First-principles data

KIBr2 (R-3m, No. 166) by DFT-HSE06 → unit cell dimension a 5.317 Å, unit-cell parameter c 24.56 Å, D_calc 2.700 g/cm3, average distance from each atom to its closest neighbor 2.871 Å
CSe2 (Cmce, No. 64) by r2SCAN+rVV10 → unit cell dimension a 6.529 Å, b-axis lattice constant 5.773 Å, D_calc 3.330 g/cm3, average distance from each atom to its closest neighbor 1.694 Å, min. NN distance for C 1.694 Å
V2CrMo3Mn6 (I4mm, No. 107), P = 6 GPa by DFT-r2SCAN → unit cell dimension a 4.032 Å, unit-cell parameter c 17.76 Å, D_calc 8.872 g/cm3, average distance from each atom to its closest neighbor 2.454 Å, shortest Mn–neighbor distance in the first coordination shell 2.415 Å, maximum first-shell bond length around manganese 2.851 Å
Sn2BiScSe2S3 (Cm, No. 8), (001)-plane biaxial strain: +2.4% by DFT-HSE06 → unit cell dimension a 13.25 Å, b-axis lattice constant 5.859 Å, unit-cell parameter c 9.425 Å, D_calc 4.890 g/cm3, average distance from each atom to its closest neighbor 2.607 Å, shortest Sc–neighbor distance in the first coordination shell 2.510 Å
Cd5ZnSSe5 (P3m1, No. 156), (0001)-plane biaxial strain: -3% by DFT-HSE06 → unit cell dimension a 4.130 Å, unit-cell parameter c 21.51 Å, D_calc 5.509 g/cm3, average distance from each atom to its closest neighbor 2.568 Å, shortest S–neighbor distance in the first coordination shell 2.472 Å, maximum first-shell bond length around sulfur 2.538 Å
In6Al3GaP10 (Pm, No. 6), (100)-plane biaxial strain: -1.5% by DFT-HSE06 → unit cell dimension a 7.077 Å, b-axis lattice constant 3.987 Å, unit-cell parameter c 16.49 Å, D_calc 4.144 g/cm3, average distance from each atom to its closest neighbor 2.417 Å, shortest Ga–neighbor distance in the first coordination shell 2.340 Å
ZnInPSe (R3m) by DFT-PBEsol → unit cell dimension a 4.085 Å, unit-cell parameter c 19.90 Å, D_calc 5.026 g/cm3, average distance from each atom to its closest neighbor 2.414 Å
Sc8Te3Se9 (C2, No. 5), (010)-plane biaxial strain: +1.5% by DFT-HSE06 → unit cell dimension a 11.28 Å, b-axis lattice constant 7.792 Å, unit-cell parameter c 13.13 Å, D_calc 4.611 g/cm3, average distance from each atom to its closest neighbor 2.715 Å, shortest Te–neighbor distance in the first coordination shell 2.862 Å
MnFe3Si4 (R3, No. 146), (0001)-plane biaxial strain: +0.8% by DFT-PBEsol → unit cell dimension a 6.321 Å, unit-cell parameter c 7.655 Å, D_calc 6.297 g/cm3, average distance from each atom to its closest neighbor 2.274 Å, shortest Fe–neighbor distance in the first coordination shell 2.275 Å, maximum first-shell bond length around iron 2.766 Å
SrAuSn2 (Cmcm, No. 63), ε_[100] = +1%, uniaxial by DFT-r2SCAN → unit cell dimension a 4.755 Å, b-axis lattice constant 20.27 Å, unit-cell parameter c 4.617 Å, D_calc 7.791 g/cm3, average distance from each atom to its closest neighbor 2.932 Å, shortest Au–neighbor distance in the first coordination shell 2.675 Å
Au3NbTe4 (P-43m, No. 215) by DFT-r2SCAN → unit cell dimension a 6.273 Å, D_calc 8.032 g/cm3, average distance from each atom to its closest neighbor 2.718 Å
Cd3SnZnSe5 (R3m, No. 160) by DFT-r2SCAN → unit cell dimension a 4.009 Å, unit-cell parameter c 49.40 Å, D_calc 6.636 g/cm3, average distance from each atom to its closest neighbor 2.815 Å
AuCuO (P21/m, No. 11), (100)-plane biaxial strain: +0.5% by DFT-HSE06 → unit cell dimension a 4.532 Å, b-axis lattice constant 6.448 Å, unit-cell parameter c 6.333 Å, D_calc 9.934 g/cm3, average distance from each atom to its closest neighbor 1.928 Å, shortest O–neighbor distance in the first coordination shell 1.862 Å
In2Ga3P5 (Cm, No. 8), ε_[010] = -1.2%, uniaxial by DFT-HSE06 → unit cell dimension a 13.20 Å, b-axis lattice constant 3.926 Å, unit-cell parameter c 9.794 Å, D_calc 4.440 g/cm3, average distance from each atom to its closest neighbor 2.399 Å, shortest P–neighbor distance in the first coordination shell 2.359 Å
C16H12N8Se2 (P-1), at 1.5 GPa by HSE06+D3 → unit cell dimension a 5.422 Å, b-axis lattice constant 7.357 Å, unit-cell parameter c 9.650 Å, D_calc 2.106 g/cm3, average distance from each atom to its closest neighbor 1.192 Å, shortest H–neighbor distance in the first coordination shell 1.028 Å
Ag4Cd2SiGeS8 (Pm), +1% biaxial strain in the (001) plane by DFT-HSE06 → unit cell dimension a 6.700 Å, b-axis lattice constant 7.843 Å, unit-cell parameter c 7.024 Å, D_calc 4.560 g/cm3, average distance from each atom to its closest neighbor 2.317 Å, shortest Si–neighbor distance in the first coordination shell 2.127 Å
AuCN (R3m, No. 160) by r2SCAN+D3(BJ) (remark: doubtful: two programs disagree under rev-vdW-DF2) → unit cell dimension a 6.085 Å
TaRh (P21/m) by DFT-r2SCAN → unit cell dimension a 2.832 Å, b-axis lattice constant 4.582 Å, unit-cell parameter c 4.911 Å, D_calc 14.91 g/cm3, average distance from each atom to its closest neighbor 2.603 Å, lattice angle β of the conventional cell 97.05 deg
NbTa5Mo6 (Immm, No. 71), P = 9 GPa by DFT-r2SCAN → unit cell dimension a 4.495 Å, b-axis lattice constant 6.354 Å, unit-cell parameter c 13.49 Å, D_calc 13.56 g/cm3, average distance from each atom to its closest neighbor 2.750 Å, shortest Nb–neighbor distance in the first coordination shell 2.750 Å
Ti4Mo3 (C2/m), +3% biaxial strain in the (100) plane by DFT-r2SCAN → unit cell dimension a 9.310 Å, b-axis lattice constant 4.604 Å, unit-cell parameter c 5.443 Å, D_calc 6.873 g/cm3, average distance from each atom to its closest neighbor 2.609 Å, shortest Mo–neighbor distance in the first coordination shell 2.556 Å
SrNiGe2 (Cmcm), -1.2% biaxial strain in the (010) plane by DFT-r2SCAN → unit cell dimension a 4.353 Å, b-axis lattice constant 17.34 Å, unit-cell parameter c 4.128 Å, D_calc 6.216 g/cm3, average distance from each atom to its closest neighbor 2.591 Å, shortest Ge–neighbor distance in the first coordination shell 2.384 Å [experiment: SrNiGe2 (Cmcm): a = 4.429, b = 17.42, c = 4.2 Å (single crystal, single-crystal X-ray diffraction, on the paper's own axes)]
IrRhSi2 (P21/m, No. 11), (010)-plane biaxial strain: -0.5% by DFT-r2SCAN → unit cell dimension a 5.531 Å, b-axis lattice constant 3.182 Å, unit-cell parameter c 6.310 Å, D_calc 10.51 g/cm3, average distance from each atom to its closest neighbor 2.407 Å, shortest Ir–neighbor distance in the first coordination shell 2.415 Å
Nb10Mo (C2/m, No. 12), P = 4 GPa by DFT-r2SCAN → unit cell dimension a 13.41 Å, b-axis lattice constant 4.652 Å, unit-cell parameter c 7.051 Å, D_calc 8.901 g/cm3, average distance from each atom to its closest neighbor 2.771 Å, shortest Mo–neighbor distance in the first coordination shell 2.749 Å
AgAlO2 (P63/mmc), +2.4% biaxial strain in the (11-20) plane by DFT-HSE06 → unit cell dimension a 2.933 Å, unit-cell parameter c 12.51 Å, D_calc 6.053 g/cm3, average distance from each atom to its closest neighbor 1.982 Å, shortest Al–neighbor distance in the first coordination shell 1.924 Å, maximum first-shell bond length around aluminum 1.971 Å [experiment: unstrained AgAlO2 (2H, P63/mmc): a = 2.896, c = 12.219 Å (single crystal, X-ray diffraction)]
Si2H2Cl4 (P21/c, No. 14) by r2SCAN+rVV10 → unit cell dimension a 6.992 Å, b-axis lattice constant 6.459 Å, unit-cell parameter c 8.309 Å, D_calc 1.838 g/cm3, average distance from each atom to its closest neighbor 1.763 Å, lattice angle β of the conventional cell 105.6 deg
SO3 (P21/c, No. 14) by r2SCAN+D3(BJ) → unit cell dimension a 6.034 Å, b-axis lattice constant 4.036 Å, D_calc 2.631 g/cm3, average distance from each atom to its closest neighbor 1.458 Å, lattice angle β of the conventional cell 109.7 deg, shortest O–neighbor distance in the first coordination shell 1.401 Å [experiment: a = 6.2, b = 4.06, c = 9.31 Å (X-ray diffraction, on the paper's own axes), density = 2.42 g/cm³ (asbestos-like form)]
Cr2S3Se (P3m1, No. 156) by r2SCAN+D3(BJ) → unit cell dimension a 3.074 Å, unit-cell parameter c 12.38 Å, D_calc 4.578 g/cm3, average distance from each atom to its closest neighbor 2.301 Å, shortest Cr–neighbor distance in the first coordination shell 2.275 Å, maximum first-shell bond length around chromium 2.395 Å
Y3Pt2Au3 (P-62m, No. 189) by DFT-r2SCAN → unit cell dimension a 7.346 Å, unit-cell parameter c 3.655 Å, D_calc 12.13 g/cm3, average distance from each atom to its closest neighbor 2.901 Å
RhSb2 (P21/c, No. 14), ε_[100] = +1.2%, uniaxial by DFT-r2SCAN → unit cell dimension a 6.737 Å, b-axis lattice constant 6.590 Å, unit-cell parameter c 6.739 Å, D_calc 8.613 g/cm3, average distance from each atom to its closest neighbor 2.629 Å, shortest Sb–neighbor distance in the first coordination shell 2.604 Å [experiment: RhSb2 (P21/c): a = 6.616, b = 6.56, c = 6.686 Å (powder, on the paper's own axes); unstrained RhSb2 (arsenopyrite, P21/c): density = 8.89 g/cm³ (298 K)]
tetragonal SrSnO3 (I4/mcm, No. 140) by DFT-HSE06 → unit cell dimension a 5.676 Å, unit-cell parameter c 8.217 Å, D_calc 6.382 g/cm3, average distance from each atom to its closest neighbor 2.160 Å [experiment: SrSnO3 (perovskite, Pnma): density = 6.434 g/cm³ (from unit-cell volume)]
LaGa2 (P6/mmm, No. 191) by DFT-PBEsol → unit cell dimension a 4.296 Å, unit-cell parameter c 4.368 Å, D_calc 6.622 g/cm3, average distance from each atom to its closest neighbor 2.755 Å, shortest Ga–neighbor distance in the first coordination shell 2.480 Å, maximum first-shell bond length around gallium 2.480 Å [experiment: a = 4.329 Å (hexagonal)]
Ti2SnSe6 (P-31m, No. 162) by r2SCAN+D3(BJ) → unit cell dimension a 6.356 Å, unit-cell parameter c 6.041 Å, D_calc 5.408 g/cm3, average distance from each atom to its closest neighbor 2.586 Å, shortest Sn–neighbor distance in the first coordination shell 2.693 Å, maximum first-shell bond length around tin 2.693 Å